Formula; Symmetry; Functional; Result; measured
cubic La2Zr2O7; Fd-3m; BLYP; "isotropic shear modulus 80.5 GPa; polycrystalline elastic modulus E 205 GPa; Poisson coefficient ν in the isotropic approximation 0.271; elastic tensor component C11 254 GPa; elastic tensor component C12 95.9 GPa; elastic tensor component C13 95.9 GPa"; shear modulus 94.2 GPa (pyrochlore, ceramic, 298 K, fully dense value, ultrasonic pulse-echo), Young's modulus 239 GPa (powder), Poisson's ratio 0.268 (pyrochlore, 298 K, ultrasonic pulse-echo)
K2Ca(CO3)2; R-3m; HSE; "isotropic shear modulus 23.3 GPa; polycrystalline elastic modulus E 59.7 GPa; Poisson coefficient ν in the isotropic approximation 0.281; elastic tensor component C11 117 GPa; elastic tensor component C12 35.2 GPa; elastic tensor component C13 24.4 GPa"; -
cubic Mo; Im-3m; revTPSS; "isotropic shear modulus 132 GPa; polycrystalline elastic modulus E 342 GPa; Poisson coefficient ν in the isotropic approximation 0.298; elastic tensor component C11 499 GPa; elastic tensor component C12 173 GPa; elastic tensor component C13 173 GPa"; shear modulus 122 GPa (bcc), Young's modulus 329 GPa (bcc), Poisson's ratio 0.305 (bcc), C11 463 GPa (bcc), C12 168 GPa (single crystal, 298 K)
NaVSi2O6 pyroxene; -; revPBE; "isotropic shear modulus 64.9 GPa; polycrystalline elastic modulus E 162 GPa; Poisson coefficient ν in the isotropic approximation 0.248; elastic tensor component C11 193 GPa; elastic tensor component C12 79.4 GPa; elastic tensor component C13 45.4 GPa"; -
monoclinic LaPO4; P2_1/c; vdW-DF2; "isotropic shear modulus 47.8 GPa; polycrystalline elastic modulus E 124 GPa; Poisson coefficient ν in the isotropic approximation 0.300; elastic tensor component C11 217 GPa; elastic tensor component C12 65.1 GPa; elastic tensor component C13 62.6 GPa"; shear modulus 58 GPa (polycrystal), Young's modulus 151 GPa (polycrystal), Poisson's ratio 0.28 (monazite)
cubic YbTe; Fm-3m; r2SCAN+D4; "isotropic shear modulus 32.2 GPa; polycrystalline elastic modulus E 77.4 GPa; Poisson coefficient ν in the isotropic approximation 0.202; elastic tensor component C11 116 GPa; elastic tensor component C12 7.1 GPa; elastic tensor component C13 7.1 GPa"; -
Be3Al2Si6O18 beryl; -; r2SCAN+D4; "isotropic shear modulus 79.1 GPa; polycrystalline elastic modulus E 208 GPa; Poisson coefficient ν in the isotropic approximation 0.312; elastic tensor component C11 312 GPa; elastic tensor component C12 131 GPa; elastic tensor component C13 122 GPa"; shear modulus 79.2 GPa (beryl, 298 K, isotropic average), Poisson's ratio 0.309 (beryl, single crystal, 298 K, sample of density 2.698 g/cm3, Hill average from single-crystal elastic constants, ultrasonic pulse), C11 310 GPa (beryl), C12 123.8 GPa (beryl, single crystal, 298 K), C13 114.5 GPa (beryl, single crystal, 298 K)
smithsonite (ZnCO3); -; revPBE; "isotropic shear modulus 41.0 GPa; polycrystalline elastic modulus E 108 GPa; Poisson coefficient ν in the isotropic approximation 0.322; elastic tensor component C11 199 GPa; elastic tensor component C12 97.1 GPa; elastic tensor component C13 57.0 GPa"; -
rock-salt EuSe; Fm-3m; DFT-LDA; "isotropic shear modulus 39.6 GPa; polycrystalline elastic modulus E 96.7 GPa; Poisson coefficient ν in the isotropic approximation 0.220; elastic tensor component C11 159 GPa; elastic tensor component C12 6.9 GPa; elastic tensor component C13 6.9 GPa"; C11 116 GPa (cubic, 77 K), C12 12 GPa (cubic, 77 K)
tetragonal YNi2B2C; I4/mmm; r²SCAN; "isotropic shear modulus 81.6 GPa; polycrystalline elastic modulus E 215 GPa; Poisson coefficient ν in the isotropic approximation 0.316; elastic tensor component C11 301 GPa; elastic tensor component C12 146 GPa; elastic tensor component C13 144 GPa"; C11 294 GPa (300 K, ultrasound), C12 143.9 GPa (77 K, ultrasonic phase method), C13 125 GPa (300 K, ultrasound)
orthorhombic PbFeO(BO3); Pnma; PBE+U; "isotropic shear modulus 28.7 GPa; polycrystalline elastic modulus E 73.0 GPa; Poisson coefficient ν in the isotropic approximation 0.272; elastic tensor component C11 43.8 GPa; elastic tensor component C12 33.3 GPa; elastic tensor component C13 52.4 GPa"; -
half-Heusler HfNiSn; -; PBE+D3; "isotropic shear modulus 83.1 GPa; polycrystalline elastic modulus E 207 GPa; Poisson coefficient ν in the isotropic approximation 0.246; elastic tensor component C11 258 GPa; elastic tensor component C12 74.9 GPa; elastic tensor component C13 74.9 GPa"; shear modulus 65.9 GPa (half-Heusler, isotropic polycrystal, printed as c44, RUS), Young's modulus 161.1 GPa (half-Heusler, polycrystal, RUS), Poisson's ratio 0.223 (half-Heusler, polycrystal, RUS)
orthorhombic NaOsO3; Pnma; rVV10; "isotropic shear modulus 86.9 GPa; polycrystalline elastic modulus E 219 GPa; Poisson coefficient ν in the isotropic approximation 0.262; elastic tensor component C11 269 GPa; elastic tensor component C12 72.8 GPa; elastic tensor component C13 138 GPa"; -
MgIn2S4; Imma; LAK; "isotropic shear modulus 30.7 GPa; polycrystalline elastic modulus E 80.9 GPa; Poisson coefficient ν in the isotropic approximation 0.318"; -
mullite-type Bi2Ga4O9; -; HSEsol; "isotropic shear modulus 59.7 GPa; polycrystalline elastic modulus E 151 GPa; Poisson coefficient ν in the isotropic approximation 0.265; elastic tensor component C11 148 GPa; elastic tensor component C12 78.7 GPa; elastic tensor component C13 62.5 GPa"; -
nantokite (CuCl); -; r²SCAN; "isotropic shear modulus 8.79 GPa; polycrystalline elastic modulus E 25.1 GPa; Poisson coefficient ν in the isotropic approximation 0.427; elastic tensor component C11 65.0 GPa; elastic tensor component C12 53.9 GPa; elastic tensor component C13 53.9 GPa"; shear modulus 8.9 GPa, Young's modulus 24.8 GPa, Poisson's ratio 0.396 (zincblende, Hill average from single-crystal stiffnesses, ultrasonic pulse), C11 47 GPa (sphalerite, 300 K), C12 36.3 GPa (sphalerite)
stibnite (Sb2S3); -; r2SCAN+rVV10; "isotropic shear modulus 16.8 GPa; polycrystalline elastic modulus E 42.2 GPa; Poisson coefficient ν in the isotropic approximation 0.254; elastic tensor component C11 33.2 GPa; elastic tensor component C12 16.7 GPa; elastic tensor component C13 12.9 GPa"; -
cubic ZnS; -; DFT-LDA; "isotropic shear modulus 37.3 GPa; polycrystalline elastic modulus E 97.8 GPa; Poisson coefficient ν in the isotropic approximation 0.311; elastic tensor component C11 117 GPa; elastic tensor component C12 71.3 GPa; elastic tensor component C13 71.3 GPa"; shear modulus 31.5 GPa (sphalerite, 298 K, isotropic average), Young's modulus 75 GPa (zincblende), Poisson's ratio 0.29 (sphalerite, CVD material), C11 107.9 GPa (cubic, single crystal, 298 K), C12 64.75 GPa (cubic, single crystal, 293 K)
geikielite (MgTiO3); -; vdW-DF3-opt2; "isotropic shear modulus 89.7 GPa; polycrystalline elastic modulus E 229 GPa; Poisson coefficient ν in the isotropic approximation 0.276; elastic tensor component C11 326 GPa; elastic tensor component C12 138 GPa; elastic tensor component C13 88.8 GPa"; -
hcp Zn; P6_3/mmc; r2SCAN+rVV10; "isotropic shear modulus 47.6 GPa; polycrystalline elastic modulus E 121 GPa; Poisson coefficient ν in the isotropic approximation 0.269; elastic tensor component C11 209 GPa; elastic tensor component C12 52.4 GPa; elastic tensor component C13 71.8 GPa"; shear modulus 41.9 GPa (hexagonal), Young's modulus 105 GPa (hcp), Poisson's ratio 0.25 (polycrystal, 295 K), C11 161 GPa (hcp), C12 34.2 GPa (single crystal, 298 K, adiabatic), C13 50.1 GPa (hcp, single crystal, 298 K)
hexagonal Bi2Ge3O9; P6_3/m; DFT-LDA; "isotropic shear modulus 34.1 GPa; polycrystalline elastic modulus E 86.1 GPa; Poisson coefficient ν in the isotropic approximation 0.264; elastic tensor component C11 122 GPa; elastic tensor component C12 30.0 GPa; elastic tensor component C13 39.1 GPa"; -
strontianite (SrCO3); -; DFT-LDA; "isotropic shear modulus 35.5 GPa; polycrystalline elastic modulus E 91.7 GPa; Poisson coefficient ν in the isotropic approximation 0.291; elastic tensor component C11 82.2 GPa; elastic tensor component C12 40.6 GPa; elastic tensor component C13 52.1 GPa"; shear modulus 32 GPa (strontianite (aragonite type), single crystal, 298 K, from single-crystal stiffnesses, Brillouin spectroscopy)
Cr2GeC MAX phase; P6_3/mmc; LAK; "isotropic shear modulus 90.5 GPa; polycrystalline elastic modulus E 223 GPa; Poisson coefficient ν in the isotropic approximation 0.230; elastic tensor component C11 270 GPa; elastic tensor component C12 93.2 GPa; elastic tensor component C13 69.6 GPa"; shear modulus 80 GPa (211 MAX phase), Young's modulus 200 GPa (polycrystal), Poisson's ratio 0.29 (211 MAX phase)
beta-GaS; P63/mmc; vdW-DF-cx; "isotropic shear modulus 21.6 GPa; polycrystalline elastic modulus E 52.9 GPa; Poisson coefficient ν in the isotropic approximation 0.227; elastic tensor component C11 112 GPa; elastic tensor component C12 28.5 GPa; elastic tensor component C13 9.0 GPa"; C11 157 GPa (β, single crystal, Brillouin scattering), C12 33.2 GPa (β, single crystal, Brillouin scattering), C13 15 GPa (295 K, ultrasound)